Calculated properties

* Fe6AlGaSi4 in #191: HISS theoretical bandgap 0.00 eV
* MoCo5 in #65: SevenNet-l3i5 (machine-learned potential) ΔEf -0.03 eV atom⁻¹
* BaSr2MgAs2O in #107, in the BaSr2MgSb2O lattice: DFT (r2SCAN) (remark: doubtful) hole conductivity effective mass (directional harmonic mean) 0.473 m_0
* Y2TaNbSi2 in #115: PET-MAD-S 1.6 (machine-learned potential) ΔEf -0.68 eV atom⁻¹
* KLaSn2O6 in #123: MACE-MPA-0 (machine-learned potential) Voigt–Reuss–Hill shear modulus 81.99 GPa, isotropic Young's modulus in the Voigt–Reuss–Hill (VRH) scheme 207.5 GPa, elastic stiffness c11 268.7 GPa, elastic stiffness c12 74.10 GPa, elastic stiffness c13 90.98 GPa, elastic stiffness c33 279.8 GPa
* BaHgSi in #194: DFT (LDA) average volume per atom 27.2 Å³/atom
* W2MnPd9 in #123: DFT (LDA) N(E) within ~0.4 eV of EF 0.957 states/eV per atom, near-EF spin polarization -1.53 %, largest local magnetic moment (spin contribution) 3.951 μB
* TiRh in #123: r²SCAN+rVV10 average volume per atom 14.7 Å³/atom; vs experimental value: volume = 14.60 Å³/atom (diffraction)
* CuSnSb2 in #122, +1.5% biaxial strain parallel to (001): hybrid DFT (HSE06) N(E) within ~0.2 eV of EF 0.449 states/eV per atom
* WMg6 in Fm-3m: hybrid DFT (HSE06) ΔEf 0.36 eV atom⁻¹
* Tl2Ga2SeTe3 in #42: optB88-vdW (remark: doubtful: it includes the strain energy of another functional's geometry) ΔEf -0.40 eV atom⁻¹
* Pb3SnS4 in #15: DFT (PBEsol) average volume per atom 25.1 Å³/atom